First-principles data

Compound  Symmetry  System  Functional  Result  observed
Rb  I4/mmm  -  PBEsol  cell volume per atom 86 A^3/atom  Rb (Im-3m): volume 88.37 Å³/atom (77 K, diffraction)
rock-salt ScN  -  -  PBEsol  Voigt–Reuss–Hill shear modulus 166.5 GPa; VRH Young's modulus 396.5 GPa; elastic stiffness coefficient c11 428.1 GPa; elastic stiffness coefficient c12 106.2 GPa; elastic stiffness coefficient c44 170.4 GPa; maximum zone-centre vibrational frequency of the computational cell 536.3 cm^-1  -
InTe-II  -  -3% (111) biaxial strain  PBEsol  (ρλ)_ab 11.84 10⁻¹⁶ Ω m²; ρλ along the c-axis 10.51 10⁻¹⁶ Ω m²; average in-plane normal stress (+ tensile, − compressive) -2.096 GPa  -
NaCl-type CsI  -  -  LDA  directional harmonic mean hole mass ⟨1/m_h*⟩⁻¹ 0.959 m_e; Voigt–Reuss–Hill shear modulus 5.16 GPa; VRH Young's modulus 13.74 GPa; elastic stiffness coefficient c11 34.70 GPa; elastic stiffness coefficient c12 2.85 GPa  CsI (CsCl type, Pm-3m): shear modulus 7.28 GPa (295 K, Hill average of measured single-crystal constants, ultrasonic pulse); CsI (Pm-3m): Young's modulus 18 GPa